Formula	Symmetry	System	Functional	Result	expt.
RbAlO₂	Fd3̄m	biaxial ε_∥ = +0.8%, (001) plane	RPBE	energy relative to the unstrained cell 0.579 meV/atom; mean in-plane stress, positive in tension 0.663 GPa	-
Mg₂YNbO₆	Cc	-	r2SCAN+rVV10	hole mass (harmonic mean over directions) 3.997 m_e	-
SiP	-	isolated sheet	GGA-PBEsol	electron affinity 4.09 eV	-
BaAlGaO3Br2	P-62c	-	GGA-PBEsol	volume 18.6 Å³/atom	-
NaNbS3	R3c	-	GGA-PBEsol	energy of formation -0.93 eV/atom	-
SnGe3O8	C2/m	-	LDA	volume 9.8 Å³/atom	-
TiSiO₄	Fmmm	-	rigid-ion Morse (force field)	volume 20.8 Å³/atom	-
chalcopyrite CdGeAs2	I-42d	+0.75% biaxial strain in the (001) plane	LDA	volume 24.5 Å³/atom	-
Co2FeAl	Fm-3m	+1.5% uniaxial strain along [001], other dimensions held	WC	net moment 1.25 μB/atom	unstrained Co2FeAl (L2_1 Heusler, partly disordered, Fm-3m): saturation moment per atom 1.323 μB (SQUID magnetometry)
Ga₂AlSbAs₂	P3m1	-	GGA-PBE	density 4.686 g/cm³; mean distance to the nearest neighbour 2.517 Å; lattice constant a 4.183 Å; lattice constant c 10.24 Å; mean distance from the Sb site to its 4 nearest neighbours 2.635 Å	-
Mg₂ZnO₃	P3̄m1	-	GGA-PBEsol	energy of formation -2.35 eV/atom	-
GaAlP₂	P4̄m2	biaxial ε_∥ = +1%, (001) plane	GGA-PBE	strain normal to the (001) plane -0.909 %	-
β-HgS	F-43m	on the lattice of CdS	HSE	theoretical smallest direct gap 0.445 eV	HgS (F-43m): optical gap 0.54 eV (film, absorption edge from transmission and reflection)
WSSe	R3m	-	HSE06@PBE	theoretical band gap 1.25 eV	WSSe (R3m): optical gap 1.77 eV (film, 1 layer, 295 K, micro-photoluminescence peak)
Co2PtNiSi4	Pm	+2% biaxial strain in the (010) plane	GGA-PBEsol	longest distance from Si to its first shell of neighbours 2.688 Å; strain normal to the (010) plane -3.294 %	-
La₂BiInO₆	P6̄m2	-	GGA-PBE	theoretical band gap 1.34 eV	-
zinc-blende GaP	F-43m	+4.5% shear strain between [110] and [001]	PBEsol+D3(BJ)	theoretical smallest direct gap 1.598 eV	unstrained GaP (sphalerite, F-43m): smallest direct gap 2.9 eV
Li₂LuCl₅	I4/m	-2.25% [110] uniaxial strain	LDA	energy relative to the unstrained cell 1.156 meV/atom; uniaxial stress, positive in tension -0.707 GPa	-
SiGe	Pnma	+1% uniaxial strain along [010]	GGA-PBE	energy relative to the unstrained cell 0.984 meV/atom; uniaxial stress, positive in tension 1.426 GPa	-
Ta2NbCN2	Imm2	+1% biaxial strain in the (001) plane	PET-OMat-S (machine-learned potential)	volume 12.0 Å³/atom	-
GaAl₂N₃	Cm	[100] axis strained by -3.6%, remaining dimensions unchanged	LDA	theoretical band gap 3.41 eV	GaAl2N3 (alloy, P63mc): band gap 4.87 eV (film, optical transmittance and reflectance)
Ge	-	-	GFN1-xTB (tight binding)	shear modulus (Hill average) 32.80 GPa; Young's modulus (Hill average) 85.02 GPa; elastic constant C11 104.0 GPa; elastic constant C12 52.16 GPa; elastic constant C44 38.42 GPa; Poisson's ratio (Hill average) 0.296	shear modulus 52 GPa (300 K), Young's modulus 128 GPa, C11 128.53 GPa (single crystal, 293 K, high purity), C12 49.4 GPa (298 K), C44 66.66 GPa (single crystal, 298 K), Poisson's ratio 0.27 (298 K)
α-Cd₃TeO₆	-	biaxial ε_∥ = +1%, (001) plane	HSE06@PBE	theoretical band gap 2.11 eV	-
Al₂Mo	P3̄m1	-	PET-OMAD-S (machine-learned potential)	shear modulus (Hill average) 78.01 GPa; Young's modulus (Hill average) 200.5 GPa; elastic constant C11 262.6 GPa; elastic constant C12 119.3 GPa; elastic constant C13 62.91 GPa; elastic constant C33 388.5 GPa	-